Computed values

Task: estimate the DFT-r2SCAN result for RuCuP (F-43m).
Answer: formation energy from the elements -0.29 eV per atom

Q: What does DFT-HSE06 give for ScInCdAl (Pmmm)?
A: The formation energy from the elements is -0.35 eV per atom.

Q: What does DFT-PBEsol give for Pd2Au8InSn (P-1)?
A: The formation energy from the elements is -0.16 eV per atom.

Task: estimate the r²SCAN+D3(BJ) result for Cs3BO3 (P63/m).
Answer: formation energy from the elements -2.07 eV per atom

Q: What does PET-OMAD-S (machine-learned potential) give for L10 PdCu?
A: The formation energy from the elements is -0.11 eV per atom.
When PdCu (Pm-3m) is measured, the formation enthalpy is -25.3 kJ/mol, or -0.131 eV/atom.

Task: estimate the DFT-r2SCAN result for InAl7As5Bi3 (R3m).
Answer: formation energy from the elements -0.31 eV per atom

Q: What does PET-OMat-S (machine-learned potential) give for InGa3N3Sb (Pm)?
A: The formation energy from the elements is 0.03 eV per atom.

Task: estimate the DFT-r2SCAN result for CsK2Br3 (I4/mmm).
Answer: formation energy from the elements -2.06 eV per atom

Q: What does SCAN give for InAlSe3 (C2/m) (remark: doubtful: it includes the strain energy of another functional's geometry)?
A: The formation energy from the elements is -0.73 eV per atom.

Task: estimate the DFT-HSE06 result for Ag2CdSiSTe3 (Cm).
Answer: formation energy from the elements -0.33 eV per atom

Q: What does r²SCAN+rVV10 give for SnSbTe3 (P21/m)?
A: The formation energy from the elements is -0.17 eV per atom.

Task: estimate the DFT-PBEsol result for ordered Ga0.5Al0.5Sb (I-42d).
Answer: formation energy from the elements -0.12 eV per atom

Q: What does DFT-r2SCAN give for NbNiSi (I4/mmm)?
A: The formation energy from the elements is -0.72 eV per atom.

Q: What does revTPSS give for Ba2RuH6 (Fm-3m)?
A: The formation energy from the elements is -0.55 eV per atom.

Q: What does r²SCAN+rVV10 give for ZrNbWN3 (P-3m1)?
A: The formation energy from the elements is -1.11 eV per atom.

Q: What does DFT-r2SCAN give for Ag3AsO4 (P-43n)?
A: The formation energy from the elements is -0.75 eV per atom.
In experiments on it, the formation enthalpy is -634.29 kJ/mol (298.15 K).